Computed values

Within r2SCAN, Sn6Sb4OTe (Cm) is found to have a volume of 28.8 Å³ per atom.

Within r²SCAN+rVV10, anti-ThCr2Si2-type Gd<sub>2</sub>BiO<sub>2</sub> is found to have a volume of 20.5 Å³ per atom.

Ca7PbSe6S2 (P4/mmm) was studied in r²SCAN+rVV10, where its volume equals 25.5 Å³ per atom.

Cs<sub>2</sub>SrSiO<sub>4</sub> (#29) was studied in r2SCAN, where its volume equals 19.8 Å³ per atom.

Li<sub>3</sub>TlGa<sub>2</sub>O<sub>6</sub> (#162) was studied in r²SCAN+rVV10, where its volume equals 10.6 Å³ per atom.

Within HSEsol, YPaO4 (C2/m) is found to have a volume of 12.5 Å³ per atom.

Within r2SCAN, Fe7Co11 (Cmmm) is found to have a volume of 11.3 Å³ per atom.

Within r²SCAN+rVV10, CaPbMgWO<sub>6</sub> (#7) is found to have a volume of 12.1 Å³ per atom.

Within r2SCAN, Sc<sub>2</sub>Ga<sub>4</sub>O<sub>9</sub> (#12) is found to have a volume of 11.3 Å³ per atom.

Within r2SCAN, Hf<sub>2</sub>SiAs<sub>3</sub> (#115) is found to have a volume of 18.1 Å³ per atom.

Within r2SCAN, CoSi<sub>3</sub>P<sub>4</sub> (#121) is found to have a volume of 17.3 Å³ per atom.

Within r²SCAN+rVV10, Cs<sub>3</sub>Nb<sub>9</sub>Sb<sub>7</sub> (#25) is found to have a volume of 30.1 Å³ per atom.

Within r2SCAN, CaNi<sub>4</sub>Sn (#216) is found to have a volume of 14.2 Å³ per atom.

Ba3BiO5 (C2) was studied in r²SCAN+rVV10, where its volume equals 19.5 Å³ per atom.

Within r²SCAN+rVV10, Ba<sub>3</sub>In<sub>2</sub>O<sub>5</sub>Cl<sub>2</sub> (#139) is found to have a volume of 18.6 Å³ per atom. In the lab, Ba3In2O5Cl2 (I4/mmm) shows a volume of 18.64 Å³/atom (diffraction).

Within HSE06, AuAlTe<sub>2</sub> (#122) is found to have a volume of 30.0 Å³ per atom.

SrMnSeO<sub>6</sub> (#149) was studied in r²SCAN+U, where its volume equals 12.6 Å³ per atom.

Within r2SCAN, columbite nickel(II) niobate is found to have a volume of 11.1 Å³ per atom. In the lab, NiNb2O6 (Pbcn) shows a volume of 11.16 Å³/atom (diffraction).

Within r2SCAN, Zn2GaPN4 (Pc) is found to have a volume of 10.6 Å³ per atom.

Within HSE06, BaSr<sub>2</sub>Mg<sub>2</sub>Cu<sub>2</sub>As<sub>2</sub>P<sub>2</sub> (#147) is found to have a volume of 23.5 Å³ per atom.

Within r2SCAN, Sr<sub>16</sub>Bi<sub>7</sub>PdPtSc<sub>7</sub>O<sub>48</sub> (#2) is found to have a volume of 13.6 Å³ per atom.

LuHf<sub>2</sub>Pt<sub>3</sub>Sn<sub>2</sub>Bi (#20) was studied in r2SCAN, where its volume equals 22.2 Å³ per atom.

Within r2SCAN, Rh<sub>3</sub>Si (#140) is found to have a volume of 13.3 Å³ per atom.

Li<sub>8</sub>Ti<sub>12</sub>B<sub>32</sub>F (#187) was studied in r2SCAN, where its volume equals 9.3 Å³ per atom.

Y6AuTe5 (P-3m1) was studied in r²SCAN+D4, where its volume equals 28.6 Å³ per atom.

Within r2SCAN, Nb<sub>3</sub>IrB<sub>4</sub> (#47) is found to have a volume of 11.0 Å³ per atom.

ZrAsP (#51) was studied in r2SCAN, where its volume equals 17.9 Å³ per atom.

Within r²SCAN+rVV10, In4TiO4 (I-4) is found to have a volume of 18.7 Å³ per atom.

Within rev-vdW-DF2, Cs<sub>3</sub>Li<sub>2</sub>ZnPSeS (#31) (without spin polarization) is found to have a volume of 29.4 Å³ per atom.

InTi<sub>8</sub>Si<sub>15</sub>O<sub>47</sub>F (#1) was studied in r²SCANh, where its volume equals 11.7 Å³ per atom.

Ag<sub>15</sub>Hg<sub>2</sub>Al<sub>15</sub>O<sub>32</sub> (#8) was studied in r2SCAN, where its volume equals 11.3 Å³ per atom.

Within r²SCANh, RuCd2H6 (R-3) is found to have a volume of 9.2 Å³ per atom.